Simulation summary

PET-MAD-S 1.6 (machine-learned potential) run on Fr2Ag3I2Br3 (C2/m) finished: volume = 36.5 Å³/atom
DFT (r2SCAN) run on wurtzite zinc telluride, +5.4% shear strain between [1-100] and [11-20] finished: energy relative to the unstrained cell = 6.400 meV/atom, shear stress = 1.325 GPa
PET-OMat-S (machine-learned potential) run on SnGe3S2Se2 (R3m), -1.5% biaxial strain in the (0001) plane, other dimensions held finished: energy relative to the unstrained cell = 3.346 meV/atom, mean in-plane stress, positive in tension = -1.553 GPa
DFT (r2SCAN) run on WTiSn2S8 (C2/m) finished: volume = 22.5 Å³/atom
MS0 run on CaPdAu6 (I4/mmm) finished: formation energy = -0.30 eV/atom
DFT (PBEsol) run on HfMo3C2N2 (P-3m1) finished: density of states within about 0.2 eV of the Fermi level = 0.247 states/eV per atom, shear modulus (Hill average) = 228.0 GPa, Young's modulus (Hill average) = 556.6 GPa, elastic constant C11 = 590.0 GPa, elastic constant C12 = 164.5 GPa, elastic constant C13 = 185.2 GPa
PET-OMAD-S (machine-learned potential) run on CaGaN (P4/nmm) finished: bulk modulus = 84 GPa
PET-OMat-S (machine-learned potential) run on BaAu2P2 (P21/m) finished: bulk modulus = 80 GPa
DFT (r2SCAN) run on Pt2Zn2Si (P-3m1) finished: formation energy = -0.53 eV/atom
B1WC run on SnPbSi2O8 (C2/m) finished: calculated band gap = 2.54 eV
DFT (PBEsol) run on BiAlPAs (Cc) finished: volume = 24.1 Å³/atom
DFT (PBEsol) run on MoPt2-type WPt2, -2.25% uniaxial strain along [100] finished: lowest optical phonon at the zone centre (negative if imaginary) = 111.4 cm⁻¹
DFT (r2SCAN) run on Ga4Al2PSb5 (P3m1) (remark: doubtful: the gap is so narrow that the bands may be inverted) finished: hole mass (harmonic mean over directions) = 0.143 m_e
hybrid DFT (HSE06) run on TlPS3 (Immm) finished: volume = 26.9 Å³/atom; vs measured: volume = 24.65 Å³/atom (diffraction)
DFT (PBEsol) run on CdAlSbTe (R3m) finished: volume = 31.4 Å³/atom
DFT (PBEsol) run on KNaBa2Br6 (R3) finished: formation energy = -2.08 eV/atom
rVV10 run on In3Bi3S2Se2Te5 (Cm) finished: energy of mixing from Bi6S2Se2Te5 and In6S2Se2Te5 in the C2/m structure = 10.98 meV/atom
DFT (r2SCAN) run on AuAg (R-3m) finished: density of states within about 0.2 eV of the Fermi level = 0.263 states/eV per atom, mean Fermi velocity = 14.07 10⁵ m/s, shear modulus (Hill average) = 26.93 GPa, Young's modulus (Hill average) = 75.51 GPa, Poisson's ratio (Hill average) = 0.402, longitudinal speed of sound in a polycrystal = 3.364 km/s
hybrid DFT (HSE06) run on thallium aluminum molybdate (P-3m1) finished: calculated band gap = 5.57 eV
LDA (VWN) run on Li2HfCl6 (R-3) finished: calculated smallest direct gap = 4.127 eV
HSE06+D3(BJ) run on Hg3GeS4 (P1) finished: calculated smallest direct gap = 2.764 eV, shear modulus (Hill average) = 21.14 GPa, Young's modulus (Hill average) = 55.01 GPa, Poisson's ratio (Hill average) = 0.301
r²SCAN+D3(BJ) run on BaLaGa2Ge2 (P-3m1) finished: density of states within about 0.2 eV of the Fermi level = 0.437 states/eV per atom
hybrid DFT (HSE06) run on MgCdSi2P4 (I-4), +2.4% biaxial strain in the (001) plane (remark: without LO-TO splitting) finished: highest zone-center phonon frequency = 487 cm-1
DFT (r2SCAN) run on Ru2Ga2Ge (P-3m1) finished: phonon-limited resistivity at 300 K = 25.9 μΩ cm